With PBEsol, we obtain for TiNb2TaC4 (P2/m) an average DOS within approximately ±0.2 eV of the Fermi level of 0.340 states/eV per atom, a Voigt–Reuss–Hill shear modulus of 218.0 GPa, a Young's modulus E in the Hill approximation of 530.9 GPa, a νH of 0.218, a polycrystalline longitudinal elastic wave velocity vl of 8.216 km/s and a polycrystalline shear wave velocity of 4.936 km/s.
With WC, we obtain for Na3ScF2I4 (I4/mmm) a theoretical minimum direct band gap of 2.671 eV.
Calculations on Pt2Si (I4/mmm) (+1.5% uniaxial strain along [001], other dimensions held) with CHGNet 0.3.0 (machine-learned potential) (remark: doubtful) yield a ΔE vs. the undeformed cell of 2.254 meV atom⁻¹ and a stress along the uniaxial loading direction (positive for tension) of 2.892 GPa.
Calculations on rhombohedral RbAsF6 (R-3) (-2.4% uniaxial strain along [0001]) with HSE06@PBE yield a theoretical minimum direct band gap of 7.669 eV.
With HSE06@PBE, we obtain for monoclinic BaCaMg4As4 (P2/m) (-2.4% biaxial strain in the (001) plane) a theoretical bandgap energy of 1.55 eV.
Calculations on CdI2-type SnSe2 (+3% uniaxial strain along [1-100], other dimensions held) with PBE+D3(BJ) yield a lowest zone-centre optic mode frequency (negative when imaginary) of 120.2 1/cm.
With r²SCAN, we obtain for tetragonal Cu2TlSe2 (I4/mmm) (on the lattice of Ag2TlSe2) a theoretical bandgap energy of 0.00 eV.
Experiment gives CuGaS2 (I-42d) a volume of 18.72 Å³/atom (diffraction). With PBEsol, we obtain for CuGaS2 (P4/mmm) a volume of 15.3 Å³/atom.
Calculations on tetragonal PdCoSi2 (P4mm) with PBEsol yield a volume of 12.5 Å³/atom.
With LDA, we obtain for triclinic CsSrBr3 (P1) (at 2 GPa) a conduction-band effective mass of 0.32 m0.
With PBEsol, we obtain for RuMoN2 (P-3m1) a volume of 9.7 Å³/atom.
With SevenNet-0 (machine-learned potential), we obtain for tetragonal Sr2HfTiO6 (P4/m) (-1% uniaxial strain along [001]) a ΔE vs. the undeformed cell of 1.148 meV atom⁻¹ and a stress along the uniaxial loading direction (positive for tension) of -2.816 GPa.